Simulation summary

With PBE+D3, we obtain for cubic InS (space group Fm-3m) a formation energy per atom of -0.50 eV atom⁻¹. In the lab, InS (Pnnm) shows a formation enthalpy of -138 kJ/mol.
With optB88-vdW, we obtain for BaAuInAs2 (space group P3m1) (+1.5% uniaxial strain along [0001]) a mean atomic volume of 29.3 Å³ per atom.
Calculations on w-BN with DFT-PBEsol yield a computed VBM–CBM gap of 4.99 eV. Experiment gives BN (phase not stated) a band gap of 5.9 eV (298 K).
Calculations on orthorhombic Co2RuTm2Si5 (space group Ibam) with DFT-PBE yield a formation energy per atom of -0.78 eV atom⁻¹.
With DFT-PBEsol, we obtain for rhombohedral TiPbO3 (space group R3m) (-2% strain applied along the [0001] axis) an E_strained − E_unstrained of 3.111 meV per atom and a uniaxial stress (tension positive) of -3.838 GPa.
With DFT-PBE, we obtain for tetragonal TiBaO3 ([001] axis strained by +1.6%, remaining dimensions unchanged) an E_strained − E_unstrained of 0.593 meV per atom and a uniaxial stress (tension positive) of 1.188 GPa.
With DFT-PBEsol, we obtain for γ-Ni a D(E) averaged from about 0.2 eV below to about 0.2 eV above EF of 1.660 states/eV per atom, a Fermi-surface average of vF of 2.847 10⁵ m/s, a spin polarization ratio near the Fermi energy of -79.52 %, a VRH shear modulus G of 107.5 GPa, a Young's modulus (Voigt–Reuss–Hill average) of 278.6 GPa and a C11 of 316.6 GPa. As measured, it has a shear modulus of 80 GPa, a Young's modulus of 207 GPa (bulk) and a C11 of 251 GPa (cubic, single crystal, 298 K, adiabatic).
With DFT-PBE, we obtain for monoclinic Ga3AlN4 (space group Cm) (Cm configuration, 42% heteroatomic pairs) a computed VBM–CBM gap of 2.54 eV. In the lab, Ga3AlN4 (alloy, P63mc) shows a band gap of 3.95 eV (film, 106 nm, 300 K, spectroscopic ellipsometry).
Calculations on tetragonal CoSrNO2 (space group P4/mmm) (+0.8% strain applied along the [110] axis) with DFT-PBEsol yield a D(E) averaged from about 0.2 eV below to about 0.2 eV above EF of 0.741 states/eV per atom, an E_strained − E_unstrained of 0.407 meV per atom and a uniaxial stress (tension positive) of 1.794 GPa.
With DFT (r2SCAN), we obtain for cubic InNiCu2 (space group F-43m) a mean atomic volume of 13.4 Å³ per atom.
Calculations on trigonal ZnMgSSe (space group P3m1) with DFT-PBEsol yield a computed VBM–CBM gap of 1.79 eV.
With hybrid DFT (HSE06), we obtain for cubic HgCsBr3 (space group Pm-3m) (-3% strain applied along the [111] axis) a computed VBM–CBM gap of 0.00 eV. Experiment gives unstrained HgCsBr3 (trigonal noncentrosymmetric, P32) a band gap of 3.0 eV (powder, UV-vis diffuse reflectance).
Calculations on RbLuSeTe (space group Pmm2) with PET-OMat-S (machine-learned potential) yield a mean atomic volume of 44.6 Å³ per atom.
With PBE0@PBE, we obtain for zincblende SiGe a computed VBM–CBM gap of 1.69 eV. Experiment gives Si0.5Ge0.5 (alloy, amorphous) an optical gap of 1.43 eV (film, hydrogenated a-Si,Ge:H, about 50 at.% Ge, magnetron sputtered, Tauc plot).
With DFT-PBEsol, we obtain for TiS (space group P63mc) a formation energy per atom of -1.07 eV atom⁻¹. When TiS (P63/mmc) is measured, the formation enthalpy is -65 kcal/mol (298 K).
Calculations on tetragonal NiCo5Ta2Ti2 (space group P4mm) (-2% strain applied along the [001] axis) with DFT-PBEsol yield a magnetic moment of 0.08 Bohr magnetons per atom.
With DFT-PBE, we obtain for MgSeO4 (space group Cmcm) (-1.5% biaxial strain in the (001) plane) a mean atomic volume of 12.5 Å³ per atom.
Calculations on Ru4IrCu3Al6 (space group Amm2) (+0.5% biaxial strain in the (001) plane) with DFT (r2SCAN) yield a lattice parameter a of 3.029 Å, a cell length b of 4.145 Å, a lattice parameter c of 29.46 Å, a crystal density of 8.521 g/cm³, an average nearest-neighbor distance of 2.528 Å and a d_min(Al–first shell) of 2.442 Å.
With DFT (LDA), we obtain for rhombohedral Ga3In2N3As2 (space group R3m) a formation energy per atom of -0.26 eV atom⁻¹.
With DFT-PBEsol, we obtain for orthorhombic AlGaInSb3 (space group Imm2) ((100) biaxial strain, ε∥ = +2%, ε⊥ = 0) an E_strained − E_unstrained of 8.365 meV per atom and a mean in-plane normal stress in the tension-positive convention of 2.110 GPa.
Calculations on ZnCu2 (space group I4/mmm) (+2% biaxial strain in the (001) plane) with DFT-PBE (remark: without LO-TO splitting) yield a highest optical phonon frequency at Γ of 186 cm-1.
With MACE-MPA-0 (machine-learned potential), we obtain for trigonal ZnMgO2 (space group P3m1) a mean atomic volume of 12.3 Å³ per atom.
With PET-OMAD-S (machine-learned potential), we obtain for orthorhombic Sn2PdAg5 (space group Pmm2) a mean atomic volume of 17.6 Å³ per atom.
Calculations on orthorhombic Al4NiCoRu2 (space group Cmmm) (-1% isotropic strain within the (001) plane) with DFT (r2SCAN) yield a D(E) averaged from about 0.2 eV below to about 0.2 eV above EF of 0.428 states/eV per atom, an E_strained − E_unstrained of 3.035 meV per atom and a mean in-plane normal stress in the tension-positive convention of -3.754 GPa.